Simulation summary

## orthorhombic ordered In0.75Ga0.25P [Pmm2]
DFT-HSE06 results
calculated smallest direct gap: 1.698 eV
measured: In0.75Ga0.25P (P63mc): band gap = 1.6 eV (nanostructure, 10 K, photoluminescence assigned to band-to-band emission)

## hexagonal CdCsBr3
HSE06@PBE results
calculated smallest direct gap: 3.960 eV
measured: optical gap = 4.1 eV (experimental value quoted from earlier work)

## rhombohedral ZnBe3Te4 [R3m]
DFT-PBEsol results
calculated smallest direct gap: 2.398 eV

## trigonal Na3AsP2H18 [P-3m1]
revPBE+D3 results
remark: doubtful: the gap is so narrow that the bands may be crossed or inverted
calculated smallest direct gap: 0.784 eV

## SiO2 [C2/c]
DFT-PBE results
calculated smallest direct gap: 5.587 eV
measured: SiO2 (P42/mnm): optical gap = 8.75 eV (single crystal, 290 K, optical absorption threshold)

## monoclinic ordered In0.5Al1.5O3 [Cm]
BLYP results
calculated smallest direct gap: 3.429 eV

## ScYAl2O6 [R32], at 6 GPa
DFT (LDA) results
calculated smallest direct gap: 4.060 eV

## cubic RuSi [F-43m]
DFT-r2SCAN results
calculated smallest direct gap: 0.385 eV
measured: RuSi (P213): band gap = 0.26 eV (electrical transport)

## Mg2SiO4 [I4/mmm]
HSE06@PBE results
calculated smallest direct gap: 5.982 eV
measured: Mg2SiO4 (forsterite, Pnma): optical gap = 7.5 eV (single crystal, onset of absorption, possibly excitonic, band gap may be higher, optical transmission)

## HfSSe [R3m], +2% uniaxial strain along [1-100]
PBE0 results
calculated smallest direct gap: 1.716 eV

## Ge3HfTi2O9 [P4/mmm]
DFT-HSE06 results
calculated smallest direct gap: 3.014 eV

## PbSnO2, sheet
WC results
calculated smallest direct gap: 2.620 eV